In the lab, Ba2BiNbO6 (double perovskite, R-3) shows a band gap of 2.8 eV (film, 300 K, UV-vis-NIR absorption). At the HSE06 level, Ba$_{2}$BiNbO$_{6}$ (space group R$\bar{3}$) shows a calculated electronic band gap of 3.1 eV.
At the G0W0 with spin-orbit coupling level, strontium zirconium selenide (SrZrSe$_{3}$) (space group Pnma) shows a calculated electronic band gap of 1.1 eV.
According to HSE06, SrMn$_{2}$As$_{2}$ (space group I4/mmm) has a calculated electronic band gap of 1.0 eV.
At the r2SCAN+rVV10 level, BeSiAsP (space group I212121) (no spin) shows a calculated electronic band gap of 1.1 eV.
Measurements on Ba2YTaO6 (Fm-3m) find a band gap of 4.6 eV (powder, diffuse reflectance). According to r2SCAN0, tetragonal barium yttrium tantalate has a calculated electronic band gap of 6.2 eV.
At the r2SCAN+rVV10 level, ZnIn$_{2}$SnP$_{4}$ (space group I$\bar{4}$) shows a calculated electronic band gap of 1.1 eV.
According to HSE06, LaAsP (space group P2$_{1}$/c) has a calculated electronic band gap of 0.3 eV.
According to r2SCAN, Mg6Ag5Tl (space group Cmmm) has a calculated electronic band gap of 0.0 eV.
At the HSE06 level, SiAsN$_{3}$ (space group P2$_{1}$) shows a calculated electronic band gap of 4.8 eV.
At the r2SCAN level, Zr$_{2}$AlGe (space group Amm2) shows a calculated electronic band gap of 0.0 eV.
At the HSE06 level, Ag2GeTeS2 (space group Cc) shows a calculated electronic band gap of 1.1 eV.
According to r2SCAN, BaSr$_{5}$O$_{6}$ (space group C2/m) has a calculated electronic band gap of 3.4 eV.
At the HSE06+D3 level, TiGeO$_{3}$ (space group R$\bar{3}$) shows a calculated electronic band gap of 1.9 eV.
At the HSE06 level, Na$_{2}$Zr(OH)$_{6}$ (space group R$\bar{3}$) shows a calculated electronic band gap of 6.6 eV.
When Ag2GeS3 (Cmc21) is measured, the band gap is 1.98 eV (optical absorption edge). At the HSE06 level, Ag$_{2}$GeS$_{3}$ (space group P2$_{1}$/c) shows a calculated electronic band gap of 2.0 eV.
According to HSE06, Cs2NaBiBr6 (space group Fm-3m) has a calculated electronic band gap of 3.9 eV.
At the HSE06 level, LaSiBO5 (space group P31) shows a calculated electronic band gap of 7.2 eV.
According to r2SCAN, Sr3HgN (space group Pm-3m) has a calculated electronic band gap of 0.0 eV.
At the HSE06 level, Sr$_{2}$PrInTe$_{5}$ (space group Cmc2$_{1}$) (remark: 4f levels left out) shows a calculated electronic band gap of 1.5 eV.
As measured, ZnSe0.5Te0.5 (alloy, F-43m) has a band gap of 2.3 eV. At the G0W0 with spin-orbit coupling level, Zn$_{2}$TeSe (space group R3m) shows a calculated electronic band gap of 1.6 eV.
At the HSE06 level, DyAsTe (space group Pnma) (remark: 4f levels left out) shows a calculated electronic band gap of 0.6 eV.
At the HSEsol level, inverse perovskite Sr$_{3}$GeO (space group Pnma) shows a calculated electronic band gap of 0.6 eV.
At the HSE06 level, Y$_{2}$ZrO$_{5}$ (space group Cmc2$_{1}$) shows a calculated electronic band gap of 6.2 eV.
Measurements on YScO3 (amorphous) find a band gap of 6.0 eV (film). At the HSE06 level, orthorhombic perovskite yttrium scandate shows a calculated electronic band gap of 6.4 eV.